{"compound": "Fe(NO3)3·5H2O", "space_group": "P-1", "method": "r2SCAN+U+rVV10", "μ_0M_s [T]": 0.23}
{"compound": "BiLiGe₃Te₅", "space_group": "R3m", "method": "r2SCAN+rVV10", "E_f [eV atom⁻¹]": -0.25}
{"compound": "BaSr2RhO6", "space_group": "P21/c", "method": "r2SCAN", "B0 [GPa]": 96}
{"compound": "VP", "space_group": "Pnma", "experimental value": "VP (P63/mmc): volume = 13.62 Å³/atom (diffraction)", "method": "r2SCAN", "V/N [Å³ per atom]": 13.5}
{"compound": "V₃O₂F₆", "space_group": "P-1", "method": "HSE06", "calculated smallest direct band-gap energy Eg,dir [eV]": 2.21}
{"compound": "V4CrAl3", "space_group": "Pmmm", "method": "r2SCAN", "average Bader volume of V [Å^3]": 13.5, "average Bader volume of Cr [Å^3]": 15.8, "average Bader volume of Al [Å^3]": 15.0}
{"compound": "La₆SiSb₂S₃", "space_group": "C2/m", "method": "r2SCAN+rVV10", "ρλ along the worst axis [×10⁻¹⁶ Ω m²]": 30.1}
{"compound": "CsGeBr₂F", "space_group": "Cm", "method": "r2SCAN+rVV10", "formation energy relative to the convex hull [meV per atom]": 63, "cohesive energy per atom [eV atom⁻¹]": 3.42, "density [g cm⁻³]": 4.08}
{"compound": "InMg₂TlCl₆", "space_group": "C2/c", "method": "r2SCAN+rVV10", "formation energy relative to the convex hull [meV per atom]": 110, "cohesive energy per atom [eV atom⁻¹]": 3.34, "density [g cm⁻³]": 3.33, "SOC-corrected formation energy [eV atom⁻¹]": -1.667}
{"compound": "YbCs₂F₅", "space_group": "C2/m", "method": "r2SCAN", "site-projected magnetic moment of Yb [μB]": 0.96}
{"compound": "AuAs₂", "space_group": "Pa-3", "method": "r2SCAN", "average Au Bader charge [e]": -0.24, "average As Bader charge [e]": 0.12}
{"compound": "C₂₂H₂₄S₂", "space_group": "P-1", "method": "r2SCAN+rVV10", "C–H nearest-neighbor distance [Å]": 1.08, "distance between nearest carbon atoms [Å]": 1.38, "C–S nearest-neighbor distance [Å]": 1.73}
{"compound": "AuMgSr₂", "space_group": "Amm2", "method": "r2SCAN", "elastic tensor component C11 [GPa]": 39.8, "elastic tensor component C12 [GPa]": 24.5, "elastic tensor component C13 [GPa]": 21.2, "elastic tensor component C22 [GPa]": 34.1, "elastic tensor component C23 [GPa]": 21.2, "elastic tensor component C33 [GPa]": 39.4}
{"compound": "C₁₉H₁₄NP", "space_group": "P-1", "method": "r2SCAN+rVV10", "elastic tensor component C24 [GPa]": 0.4, "elastic tensor component C25 [GPa]": 1.3, "elastic tensor component C26 [GPa]": 1.2, "elastic tensor component C34 [GPa]": 1.4, "elastic tensor component C35 [GPa]": 2.6, "elastic tensor component C36 [GPa]": 0.7}
{"compound": "ZnHg₃Cl₈", "space_group": "R-3m", "method": "r2SCAN+rVV10", "calculated minimum vertical band gap in the presence of SOC [eV]": 2.51}
{"compound": "In₃Gd₅O", "space_group": "I4/mcm", "method": "r2SCAN", "remark": "metallic, and in good metals electrons carry most of the heat", "ratio of bulk to shear moduli (K/G)": 1.80, "longitudinal elastic wave velocity (vl) [km/s]": 3.62, "vt [km/s]": 2.05, "mean acoustic wave velocity [km/s]": 2.27, "θD [K]": 226, "theoretical minimum κL [W/(m K)]": 0.48}